Simulation summary

Crystal  Space group  System  Functional  Remark  Result  experiment
Sc3BSb  Pm-3m, No. 221  -  DFT (r2SCAN)  -  calculated band gap 0.00 eV  -
KGaAl2SnP4  P63mc, No. 186  -  hybrid DFT (HSE06)  -  calculated band gap 1.54 eV  -
Y3Ta3OsIr4PtSb6(132) surface  Pmm2, No. 25  -  DFT (r2SCAN)  may be polar  surface energy 1.61 J/m2  -
Ba2Pb2Ti3GeO12  R3m, No. 160  -  r2SCANh  -  static permittivity 157.6  -
PrZn2N2  P-3m1  -  DFT (PBEsol)  -  shear modulus 80 GPa; Young's modulus 203 GPa  -
Cr3Co2SiN  Fd-3m, No. 227  -  DFT (r2SCAN)  -  density 7.07 g/cm³; energy above competing phases 66 meV/atom; cohesive energy 4.56 eV/atom; states at Fermi level 0.28 per eV per atom  -
ScGeO  P4/nmm  (102) surface  DFT (r2SCAN)  -  work function 3.88 eV  -
SrCaN4  I41/amd, No. 141  -  DFT (r2SCAN)  -  density 3.55 g/cm³; energy above competing phases 13 meV/atom; states at Fermi level 0.04 per eV per atom  -
Hf8C3N2(221) surface  C2/m, No. 12  -  DFT (r2SCAN)  -  work function 3.58 eV  -
KInI2  Pnma, No. 62  -  r2SCAN with independent particles and HSE06's gap  -  spread of the onset of absorption between polarisations 1.92 eV; electronic permittivity by independent particles 5.57; limiting solar efficiency of a film 500 nm thick 28.7 %  -
orthorhombic MnCoGe(112) surface  -  -  DFT (r2SCAN)  -  work function 4.49 eV  -
LaPaO4  R-3m  temperature: 300  DFT (r2SCAN)  -  lattice thermal conductivity in its best direction at 300 K by the Boltzmann equation in r2SCAN 9.69 W/(m K); mean lattice thermal conductivity with one isotope of each element at 300 K by the Boltzmann equation in r2SCAN 9.35 W/(m K); share of the heat-carrying phonons' scattering that is by four-phonon collisions at 300 K by the Boltzmann equation in r2SCAN 3.4 %; free path beyond which half of the heat is carried at 300 K by the Boltzmann equation in r2SCAN 27.3 nm; lattice thermal conductivity along a at 300 K by the Boltzmann equation in r2SCAN 9.17 W/(m K); lattice thermal conductivity along b at 300 K by the Boltzmann equation in r2SCAN 9.17 W/(m K)  -
MgS2  Pnnm  -  DFT (r2SCAN)  -  calculated band gap 2.32 eV  -
AgAuGa2Te4  I-4, No. 82  -  DFT (r2SCAN)  -  density 6.53 g/cm³; energy above competing phases 16 meV/atom; cohesive energy 2.93 eV/atom  -
Ti2NbMo3Ga2  C2, No. 5  -  DFT (r2SCAN)  -  energy of formation -0.27 eV/atom  -
ZnSe  F-43m, No. 216  temperature: 300, grain: 20  Boltzmann equation in PET-MAD, on a structure that the potential relaxed and DFT didn't  -  mean lattice thermal conductivity in grains of 20 nm at 300 K by the Boltzmann equation in a learned potential 4.48 W/(m K)  -
Se11S  P2, No. 3  temperature: 600, bands: hse06, carriers: holes, doping: 19  perturbation theory (r2SCAN)  -  electronic permittivity, as AMSET was given it 10.0  -
TiWRe2  R-3m  (10-11) surface  DFT (PBEsol)  -  work function 3.91 eV  -
Li4Sr3Ge2N6  C2/m, No. 12  -  hybrid DFT (HSE06)  -  volume 13.1 Å³/atom  volume 12.94 Å³/atom (diffraction)
NbSI2  P1, No. 1  -  r2SCAN+D4  -  bulk modulus 20 GPa  -
Nb6RhAl(100) surface  Pm-3, No. 200  -  DFT (r2SCAN)  -  surface energy 2.44 J/m2  -
TlY4InTe8  R-3m, No. 166  -  vdW-DF3-opt2  -  energy of formation -1.04 eV/atom  -
GaRh3S6  P21, No. 4  -  hybrid DFT (HSE06)  -  volume 15.9 Å³/atom  -
AuSbTe  P3m1, No. 156  -  r2SCAN+rVV10  -  calculated band gap 0.00 eV  -